Computed values

crystal & symmetry & case & experimental value & functional & remark & result \\
\hline
Ca5ZnO6 & C2/m & - & - & DD-PBE0 & - & calculated largest spacing between adjacent energy levels near the Fermi level 6.030 eV; calculated energy gap between occupied and unoccupied states 6.030 eV \\
MnCaCs$_{2}$F$_{6}$ & Fm$\bar{3}$m & neutral vacant F site (Va$_{F}$), supercell of 30 atoms & - & DD-PBE0 & doubtful: the moment doesn't fit the electron count, so bands are partly filled on this k-mesh & calculated largest spacing between adjacent energy levels near the Fermi level 4.033 eV; calculated energy gap between occupied and unoccupied states 0.000 eV; total magnetic moment per cell 14.5 Bohr magnetons; maximum atom-resolved spin moment 4.520 Bohr magnetons \\
GaIn$_{5}$As$_{4}$Sb$_{2}$ & Pmm2 & - & - & r2SCAN0+SOC & - & calculated largest spacing between adjacent energy levels near the Fermi level 0.832 eV; calculated energy gap between occupied and unoccupied states 0.832 eV \\
orthorhombic beryllium silicon nitride & Pna2$_{1}$ & - & - & SOGGA & - & calculated largest spacing between adjacent energy levels near the Fermi level 4.832 eV; calculated energy gap between occupied and unoccupied states 4.832 eV \\
silver aluminium diselenide & P$\bar{4}$m2 & Ga substitutional on Al (Ga$_{Al}$), 1 out of 8 & undoped AgAlSe2 (I-42d): band gap = 2.55 eV & hybrid DFT (HSE06) & - & calculated largest spacing between adjacent energy levels near the Fermi level 1.667 eV; calculated energy gap between occupied and unoccupied states 1.667 eV \\
Pb4SnTe5 & Immm & neutral Cu interstitial, 30-atom cell & Pb0.8Sn0.2Te (alloy, Fm-3m): band gap = 0.21 eV (300 K, p-type, electrolyte contact, near-surface region, capacitance-voltage extrapolation) & DFT (r2SCAN) & - & calculated largest spacing between adjacent energy levels near the Fermi level 0.784 eV; calculated energy gap between occupied and unoccupied states 0.000 eV \\
beryllium diphosphide & C2/c & - & - & evGW@r2SCAN & - & calculated largest spacing between adjacent energy levels near the Fermi level 1.697 eV; calculated energy gap between occupied and unoccupied states 1.697 eV \\
beta-YPS & C2/m & Rh substitutional on Si (Rh$_{Si}$), 1 out of 6 & - & hybrid DFT (HSE06) & - & calculated largest spacing between adjacent energy levels near the Fermi level 2.570 eV; calculated energy gap between occupied and unoccupied states 2.570 eV; total magnetic moment per cell 1 Bohr magnetons; maximum atom-resolved spin moment 0.515 Bohr magnetons \\
α-silver gallate & - & - & band gap = 2.5 eV (3-layer polytype, powder, diffuse reflectance) & SCAN+rVV10 & - & calculated largest spacing between adjacent energy levels near the Fermi level 0.987 eV; calculated energy gap between occupied and unoccupied states 0.987 eV \\
Mg2Sn3ZnO6 & Pm & neutral Mg vacancy (site 2 of 2), 24-atom cell & - & r2SCAN+D3(BJ) & - & calculated largest spacing between adjacent energy levels near the Fermi level 0.848 eV; calculated energy gap between occupied and unoccupied states 0.848 eV \\
ordered Cd$_{0.4}$Zn$_{0.6}$O & R$\bar{3}$m & Mn substitutional on Zn (Mn$_{Zn}$) (site 1 of 2), 1 out of 12 & Cd0.4Zn0.6O (alloy, wurtzite, P63mc): optical gap = 2.95 eV (direct, electrodeposited polycrystalline film, optical transmission) & hybrid DFT (HSE06) & doubtful: the result may have an error that comes from the set-up or the analysis & calculated largest spacing between adjacent energy levels near the Fermi level 0.673 eV; calculated energy gap between occupied and unoccupied states 0.673 eV \\
ordered AgGaS$_{0.5}$Se$_{1.5}$ & C2 & Al substitutional on Ga (Al$_{Ga}$), 1 out of 8 & - & optB88-vdW & - & calculated largest spacing between adjacent energy levels near the Fermi level 0.652 eV; calculated energy gap between occupied and unoccupied states 0.652 eV \\
alpha-CaB$_{2}$H$_{8}$ & Fddd & - & - & GW (G0W0 from HSE06) & - & calculated largest spacing between adjacent energy levels near the Fermi level 8.687 eV; calculated energy gap between occupied and unoccupied states 8.687 eV \\
CaCO3 & P-1 & neutral C interstitial, 30-atom cell & - & r2SCAN+D3(BJ) & - & calculated largest spacing between adjacent energy levels near the Fermi level 2.366 eV; calculated energy gap between occupied and unoccupied states 2.366 eV \\
Cd3Zn3SSe5 & P3m1 & - & - & DFT (LDA) & - & calculated largest spacing between adjacent energy levels near the Fermi level 0.392 eV; calculated energy gap between occupied and unoccupied states 0.392 eV \\
Ga$_{5}$InPAs$_{5}$ & P2 & - & - & hybrid DFT (HSE06) & - & calculated largest spacing between adjacent energy levels near the Fermi level 1.247 eV; calculated energy gap between occupied and unoccupied states 1.247 eV \\
WAlLaO$_{6}$ & P312 & Ti substitutional on La (Ti$_{La}$), 1 out of 6 & - & hybrid DFT (HSE06) & doubtful & calculated largest spacing between adjacent energy levels near the Fermi level 2.544 eV \\
VY$_{2}$PO$_{8}$ & I$\bar{4}$m2 & - & - & r2SCAN+D3(BJ) & - & calculated largest spacing between adjacent energy levels near the Fermi level 3.450 eV; calculated energy gap between occupied and unoccupied states 3.450 eV \\
MgZrNb2O8 & P2 & Lu substituting for Zr, 1 in 4 & - & DFT (r2SCAN) & - & calculated largest spacing between adjacent energy levels near the Fermi level 3.837 eV; calculated energy gap between occupied and unoccupied states 0.000 eV \\
LiNbO3-type ZnGeO3 & R3c & Hg substituting for Zn, 1 in 14 & - & DFT (LDA) & - & calculated largest spacing between adjacent energy levels near the Fermi level 1.487 eV; calculated energy gap between occupied and unoccupied states 1.487 eV \\
chalcopyrite-type CuPN$_{2}$ & - & Mo substitutional on P (Mo$_{P}$), Mo doping level: 25% & - & PBEsol+U+SOC & - & calculated largest spacing between adjacent energy levels near the Fermi level 0.361 eV; calculated energy gap between occupied and unoccupied states 0.000 eV \\
ordered In$_{0.625}$Al$_{0.375}$As$_{0.25}$Sb$_{0.75}$ & Pm & Se substitutional on As (Se$_{As}$) (next to 3 Al and 1 In), 1 out of 4 & - & hybrid DFT (HSE06) & - & calculated largest spacing between adjacent energy levels near the Fermi level 0.393 eV; calculated energy gap between occupied and unoccupied states 0.000 eV \\
ordered K$_{0.2}$Na$_{0.8}$I & Immm & neutral vacant I site (Va$_{I}$) (site 2 of 3), supercell of 30 atoms & - & DD-RSH-CAM & - & calculated largest spacing between adjacent energy levels near the Fermi level 3.732 eV; calculated energy gap between occupied and unoccupied states 1.465 eV; total magnetic moment per cell 1 Bohr magnetons; maximum atom-resolved spin moment 0.031 Bohr magnetons \\
double perovskite ReLa$_{2}$LiO$_{6}$ & - & neutral antisite Li on the La sublattice (Li$_{La}$), supercell of 40 atoms & - & hybrid DFT (HSE06) & - & calculated largest spacing between adjacent energy levels near the Fermi level 1.631 eV; calculated energy gap between occupied and unoccupied states 1.103 eV; total magnetic moment per cell 6 Bohr magnetons; maximum atom-resolved spin moment 1.050 Bohr magnetons \\
LiSb$_{3}$O$_{8}$ & P2$_{1}$/c & - & - & GW (G0W0 from PBEsol) & - & calculated largest spacing between adjacent energy levels near the Fermi level 2.994 eV; calculated energy gap between occupied and unoccupied states 2.994 eV \\
AlN & F-43m & Mn substituting for Al, 1 in 27 & undoped AlN (zincblende, F-43m): band gap = 5.34 eV & hybrid DFT (HSE06) & doubtful: differences from other cells or methods may come from unequal k-meshes, smearings or other settings & calculated largest spacing between adjacent energy levels near the Fermi level 1.752 eV; calculated energy gap between occupied and unoccupied states 0.802 eV \\
SnHf$_{2}$S$_{5}$Se & - & vanadium substitutional on Hf (next to 6 S) in a sheet, 1 out of 6 & - & HSEsol & - & calculated largest spacing between adjacent energy levels near the Fermi level 0.924 eV; calculated energy gap between occupied and unoccupied states 0.924 eV; total magnetic moment per cell 1 Bohr magnetons; maximum atom-resolved spin moment 1.133 Bohr magnetons \\
Sn$_{3}$Si$_{4}$Ge$_{7}$ & R3 & As substitutional on Ge (As$_{Ge}$) (site 2 of 3), 1 out of 14 & - & DFT (r2SCAN) & - & calculated largest spacing between adjacent energy levels near the Fermi level 0.457 eV; calculated energy gap between occupied and unoccupied states 0.000 eV \\
AlGa$_{6}$As$_{6}$Sb & R3m & neutral antisite As on the Ga sublattice (As$_{Ga}$) (site 3 of 6), supercell of 42 atoms & - & HISS+SOC & - & calculated largest spacing between adjacent energy levels near the Fermi level 0.621 eV; calculated energy gap between occupied and unoccupied states 0.621 eV \\
Mg3BN3 & P63/mmc & Lu substituting for Mg (4-fold site), 1 in 24 & - & PBEsol+SOC & - & calculated largest spacing between adjacent energy levels near the Fermi level 0.894 eV; calculated energy gap between occupied and unoccupied states 0.000 eV \\
AlCoCl$_{6}$ & - & neutral vacant Cl site (Va$_{Cl}$) in a sheet, supercell of 32 atoms & - & hybrid DFT (HSE06) & doubtful: the cells may be in different spin or electronic states, so their differences needn't come from the stated change & calculated largest spacing between adjacent energy levels near the Fermi level 0.892 eV; calculated energy gap between occupied and unoccupied states 0.892 eV; total magnetic moment per cell 13 Bohr magnetons; maximum atom-resolved spin moment 3.058 Bohr magnetons \\
ordered SiS$_{0.5}$Se$_{1.5}$ & Cm & Cl substitutional on Se (Cl$_{Se}$) (site 3 of 3), 1 out of 18 & - & DSH & - & calculated largest spacing between adjacent energy levels near the Fermi level 2.355 eV; calculated energy gap between occupied and unoccupied states 1.537 eV; total magnetic moment per cell 1 Bohr magnetons; maximum atom-resolved spin moment 0.147 Bohr magnetons \\